First-principles data

ThCo2Si2 [I4/mmm] by DFT (PBEsol) => electronic DOS in a window of about ±0.4 eV centered on the Fermi energy 0.758 states/eV per atom, largest on-site spin moment 0.476 Bohr magnetons
C2Hf5N3 [C2/m, No. 12], P at the N position (site 2 of 2), site fraction 1/9 by DFT (PBEsol) => electronic DOS in a window of about ±0.4 eV centered on the Fermi energy 0.245 states/eV per atom
B20 MnSi, Zn at the Si position, doped with 25% zinc by DFT (PBEsol) => electronic DOS in a window of about ±0.4 eV centered on the Fermi energy 0.792 states/eV per atom, spin polarization ratio near the Fermi energy -7.91 %, total magnetization of the cell 5.156 Bohr magnetons, largest on-site spin moment 1.374 Bohr magnetons
tantalum niobium carbide (TaNbC) [P3m1, No. 156] by DFT (PBE) => electronic DOS in a window of about ±0.4 eV centered on the Fermi energy 0.360 states/eV per atom
C2Ge5Si7 [R3m, No. 160], As at the Ge position (site 4 of 5), site fraction 1/15 by DFT (PBE) (remark: doubtful: the cells may differ in a second way, such as a distortion that only some of them made, so their differences needn't come from the stated change) => electronic DOS in a window of about ±0.4 eV centered on the Fermi energy 0.117 states/eV per atom
stannite Cu2MnS4Sn by r2SCAN meta-GGA => electronic DOS in a window of about ±0.4 eV centered on the Fermi energy 0.096 states/eV per atom, spin polarization ratio near the Fermi energy 35.58 %, largest on-site spin moment 4.019 Bohr magnetons; vs experiment: ordered moment = 4.28 μB (for Mn, at 2 K, by neutron diffraction, on a single crystal)
C3GeSi4 [P-43m, No. 215] by PBE+D3(BJ) (remark: doubtful) => electronic DOS in a window of about ±0.4 eV centered on the Fermi energy 0.115 states/eV per atom
zirconium titanium platinum telluride (ZrTiPt2Te8) [P2/m, No. 10], Bi at the Te position (site 2 of 4), doped with 12.5% bismuth by rev-vdW-DF2 => electronic DOS in a window of about ±0.4 eV centered on the Fermi energy 0.499 states/eV per atom
C15 Mo2Zr [Fd-3m, No. 227] by DFT-LDA => electronic DOS in a window of about ±0.4 eV centered on the Fermi energy 0.634 states/eV per atom
TaNbW2 [P2/m] by DFT (PBEsol) => electronic DOS in a window of about ±0.4 eV centered on the Fermi energy 0.718 states/eV per atom
thorium rhodium silicide (ThRhSi3) [I4mm, No. 107], neutral interstitial Th, periodic cell with 25 atoms by r2SCAN+SOC => electronic DOS in a window of about ±0.4 eV centered on the Fermi energy 0.364 states/eV per atom
intermetallic Li2MgMnPd4 [R-3m, No. 166], In at the Pd position (next to 4 Li, 1 Mg, 3 Mn and 6 Pd), doped with 25% indium by DFT (PBEsol) => electronic DOS in a window of about ±0.4 eV centered on the Fermi energy 0.445 states/eV per atom, spin polarization ratio near the Fermi energy -17.71 %, total magnetization of the cell 3.941 Bohr magnetons, largest on-site spin moment 3.603 Bohr magnetons
C14 Al2Hf, neutral B interstitial, periodic cell with 36 atoms by DFT (PBEsol) => electronic DOS in a window of about ±0.4 eV centered on the Fermi energy 0.363 states/eV per atom
CGeSi2 [P3m1, No. 156], neutral Si vacancy defect (4-fold site), periodic cell with 36 atoms by DFT-LDA => electronic DOS in a window of about ±0.4 eV centered on the Fermi energy 0.163 states/eV per atom
zirconium copper silicide (ZrCuSi2) [P4/nmm, No. 129], neutral interstitial Zr, periodic cell with 32 atoms by r2SCAN meta-GGA => electronic DOS in a window of about ±0.4 eV centered on the Fermi energy 0.254 states/eV per atom
zirconium copper gold selenide (Zr4CuAuSe8) [F-43m, No. 216] by GFN1-xTB (tight binding) => electronic DOS in a window of about ±0.4 eV centered on the Fermi energy 0.869 states/eV per atom, shear modulus (VRH average) 18.16 GPa, aggregate Young's modulus Y (VRH) 50.27 GPa, highest Gamma-point phonon wavenumber of the calculated cell 260.0 cm^-1, alloy formation enthalpy from the Fd-3m parent compounds Zr2CuSe4 and Zr2AuSe4 -1.363 meV/atom
silver antimonide (Ag3Sb) [Pmmn, No. 59], neutral interstitial Ag, periodic cell with 32 atoms by revPBE+D3(BJ) => electronic DOS in a window of about ±0.4 eV centered on the Fermi energy 0.246 states/eV per atom
intermetallic ZrTiW12 [Cmmm, No. 65] by r2SCAN meta-GGA => electronic DOS in a window of about ±0.4 eV centered on the Fermi energy 0.542 states/eV per atom, alloy formation enthalpy from the Fmmm parent compounds TiW6 and ZrW6 2.339 meV/atom
C5GePbSi5 [Cm, No. 8] by r2SCAN meta-GGA => electronic DOS in a window of about ±0.4 eV centered on the Fermi energy 0.086 states/eV per atom, alloy formation enthalpy from the Cm parent compounds PbSi5Ge6 and PbSi5C6 290.6 meV/atom
SSeZr [P-6m2, No. 187], Sb at the Se position, site fraction 1/8 by PBE+D3(BJ) => electronic DOS in a window of about ±0.4 eV centered on the Fermi energy 0.488 states/eV per atom
W2MoReS8 [Pmm2], Ta substituting for W (site 1 of 2), 1 in 4 by DFT-LDA => electronic DOS in a window of about ±0.4 eV centered on the Fermi energy 0.130 states/eV per atom
cobalt nickel silicide (Co3Ni2Si10) [P-1, No. 2] by DFT (PBE) => electronic DOS in a window of about ±0.4 eV centered on the Fermi energy 0.206 states/eV per atom
intermetallic ThRhAl [P-62m, No. 189] by r2SCAN+SOC => electronic DOS in a window of about ±0.4 eV centered on the Fermi energy 0.604 states/eV per atom
L12 Fe3Ga, Zn at the Ga position, doped with 25% zinc by DFT (PBEsol) => electronic DOS in a window of about ±0.4 eV centered on the Fermi energy 0.701 states/eV per atom, spin polarization ratio near the Fermi energy -17.11 %, total magnetization of the cell 27.38 Bohr magnetons, largest on-site spin moment 2.300 Bohr magnetons
zirconium titanium nitride (ZrTiN2) [R-3m, No. 166], neutral N vacancy defect, periodic cell with 28 atoms by DFT (PBE) => electronic DOS in a window of about ±0.4 eV centered on the Fermi energy 0.412 states/eV per atom
BCTa4 [I422, No. 97] by optB88-vdW => electronic DOS in a window of about ±0.4 eV centered on the Fermi energy 0.440 states/eV per atom
PbCdTe2 [R-3m], neutral H interstitial, 28-atom cell by DFT (PBE) => electronic DOS in a window of about ±0.4 eV centered on the Fermi energy 0.142 states/eV per atom
FeCoPtNi [Pmmm] by DFT (PBEsol) => electronic DOS in a window of about ±0.4 eV centered on the Fermi energy 0.826 states/eV per atom, spin polarization ratio near the Fermi energy -39.01 %, largest on-site spin moment 2.869 Bohr magnetons
La4BiSb [I4mm], neutral Sb vacancy, 30-atom cell by DFT (PBEsol) => electronic DOS in a window of about ±0.4 eV centered on the Fermi energy 1.318 states/eV per atom
Br2Ca2CuO2, neutral Ca vacancy defect in a sheet, periodic cell with 28 atoms by DFT (PBEsol) (remark: doubtful) => electronic DOS in a window of about ±0.4 eV centered on the Fermi energy 0.294 states/eV per atom
palladium nickel silicide (PdNiSi4) [R-3m, No. 166], neutral Ni-on-Si antisite (10-fold site), periodic cell with 24 atoms by DFT (PBEsol) => electronic DOS in a window of about ±0.4 eV centered on the Fermi energy 0.303 states/eV per atom
rock-salt NZr [Fm-3m, No. 225], neutral N vacancy defect, periodic cell with 32 atoms by DFT (PBEsol) => electronic DOS in a window of about ±0.4 eV centered on the Fermi energy 0.350 states/eV per atom